Computed values

PBE run on CaCoO₂ (space group P4/mmm, tetragonal) finished: total magnetic moment per atom = 0.51 Bohr magnetons per atom
Stillinger-Weber (force field) run on ordered Cd₀.₅Hg₀.₅S (space group P-4m2, tetragonal), -1.5% (001) biaxial strain (remark: without LO-TO splitting) finished: highest optical phonon frequency at Γ = 372 1/cm
revTPSS run on Ti₃Co₃GeSi₂ (space group P-62m, hexagonal) finished: electronic DOS in a window of about ±0.2 eV centered on the Fermi energy = 0.761 states/eV per atom
r2SCAN run on ordered ScVGe₀.₅Si₀.₅ (space group P4mm, tetragonal) finished: total magnetic moment per atom = 0.18 Bohr magnetons per atom
PW91 run on LiPbLaHf₃O₉ (space group P3m1, trigonal) finished: calculated E_g (direct) = 3.570 eV
r2SCAN run on Hf₂Pt₃Se₁₀ (space group P-3m1, trigonal), same cell size and shape as Ti₂Pt₃Se₁₀ finished: electronic DOS in a window of about ±0.4 eV centered on the Fermi energy = 0.146 states/eV per atom
HSE06@PBE run on NaTa₃O₈ (space group Pmmn, orthorhombic) finished: calculated energy gap = 5.06 eV
PBE run on Si₅C₃Ge₂ (space group R3m, rhombohedral) finished: electronic DOS in a window of about ±0.2 eV centered on the Fermi energy = 0.225 states/eV per atom
PBE run on ordered Cs₀.₅Rb₀.₅SnI₃ (space group P4/mmm, tetragonal) finished: enthalpy of formation = -1.04 eV/atom
PBE run on Ga₃P₂N (space group Cc, monoclinic), ε_[010] = -1.6%, uniaxial finished: d_max from P to its first coordination shell = 2.411 Å, mean transverse strain ε_trans = 0.385 %
r2SCAN run on ordered Sn₀.₄Si₀.₁Ge₀.₅ (space group Imm2, orthorhombic), -1.5% (001) biaxial strain finished: a-axis length = 4.183 Å, unit cell dimension b = 4.187 Å, unit cell dimension c = 30.57 Å, mass density = 5.372 g/cm³, ⟨d_NN⟩ = 2.551 Å, shortest Sn–neighbor distance in the first coordination shell = 2.589 Å
PET-OMat-S (machine-learned potential) run on La₂ScAlO₆ (space group Pm, monoclinic) (remark: without LO-TO splitting) finished: highest optical phonon frequency at Γ = 699 1/cm
LDA run on Al₆Se₇ (space group P2₁/m, monoclinic), -1% (100) biaxial strain finished: calculated energy gap = 0.00 eV
LDA run on ordered Sn₀.₅Ge₀.₁Si₀.₄ (space group Imm2, orthorhombic) finished: atomic volume = 26.5 A^3/atom
CHGNet 0.3.0 (machine-learned potential) run on rhombohedral KNbO3 (space group R3m), -1% biaxial strain in the (0001) plane finished: atomic volume = 13.5 A^3/atom; vs experiment: unstrained KNbO3 (P4mm): volume = 12.98 Å³/atom (diffraction)
SCAN run on NaCl-type CdSe finished: Voigt–Reuss–Hill shear modulus = 35.44 GPa, Young's modulus (Voigt–Reuss–Hill average) = 91.96 GPa, energy relative to wurtzite = 111.2 meV per atom; vs experiment: CdSe (P63mc): shear modulus = 15.3 GPa, Young's modulus = 42 GPa
HSE06 run on RbLuTi₂O₆ (space group Amm2, orthorhombic) finished: calculated E_g (direct) = 4.528 eV
PBEsol run on ordered Sc₀.₅Ga₀.₅N (space group P4/mmm, tetragonal), ε_[110] = -0.8%, uniaxial finished: atomic volume = 10.5 A^3/atom
SCAN run on rhombohedral BiFeO3 (space group R3c), -4.5% biaxial strain in the (0001) plane, other dimensions held (remark: not the ground state) finished: calculated energy gap = 0.00 eV
LDA run on BAlAsSb (space group P3m1, trigonal) finished: electronic DOS in a window of about ±0.2 eV centered on the Fermi energy = 0.203 states/eV per atom, average electron speed at the Fermi level = 5.235 10⁵ m/s
HSE06@PBE run on ordered Mg₀.₅Zn₀.₅Se (space group R3m, rhombohedral), ε_[11-20] = +1%, uniaxial finished: calculated energy gap = 2.59 eV
PBEsol run on HfSnGe₂O₈ (space group Cmm2, orthorhombic) finished: a-axis length = 6.498 Å, unit cell dimension b = 6.537 Å, unit cell dimension c = 6.124 Å, mass density = 7.281 g/cm³, ⟨d_NN⟩ = 1.930 Å, shortest Ge–neighbor distance in the first coordination shell = 1.899 Å
PBE run on sinoite (Si₂N₂O) finished: electron effective mass = 0.46 m₀
PBEsol run on TiWO₅ (space group Pm, monoclinic), ε_[001] = -2.4%, uniaxial finished: atomic volume = 11.7 A^3/atom
PBE run on ordered Sr₀.₅Ca₀.₅TaO₃ (space group P4/mmm, tetragonal) (remark: without LO-TO splitting) finished: highest optical phonon frequency at Γ = 674 1/cm
PBEsol run on delta′-NbN, NiAs-type input structure finished: bulk modulus B_0 = 332 GPa; vs experiment: NbN (hexagonal epsilon-NbN, P63/mmc): bulk modulus = 373.3 GPa (ceramic, 300 K, ultrasonic interferometry)
SevenNet-l3i5 (machine-learned potential) run on BiInO₂S (space group I4mm, tetragonal) finished: atomic volume = 17.0 A^3/atom
MACE-MPA-0+D3(BJ) (machine-learned potential) run on ordered ScIn₀.₅Ga₀.₅Se₃ (space group P-3m1, trigonal) (remark: without LO-TO splitting) finished: highest optical phonon frequency at Γ = 331 1/cm
PBEsol run on Ga₂Hf₃C₄P (space group R3m, rhombohedral) finished: mass density = 9.865 g/cm³, ⟨d_NN⟩ = 2.242 Å, a-axis length = 3.271 Å, unit cell dimension c = 41.09 Å, average distance from the Ga site to its first coordination shell = 2.205 Å
PBE run on PtNi₃GeSi₃ (space group Pm, monoclinic), +1.2% (001) biaxial strain finished: atomic volume = 13.6 A^3/atom
PET-OMat-S (machine-learned potential) run on Cu2ZnPbS4 (space group Pmn21) finished: atomic volume = 21.1 A^3/atom
GLLB-SC run on PbSnO2 (space group P4mm), -1% uniaxial strain along [001] finished: electron effective mass = 0.29 m₀